crystal, space group, method, result, lab value
RbAuH2S2, Pm, rev-vdW-DF2, formation energy -0.4 eV per atom, -
C9H6AuClN3PS3, "P-1, No. 2", r²SCAN+D4, volume 14 Å³ per atom, "volume = 14.09 Å³/atom (100 K, diffraction)"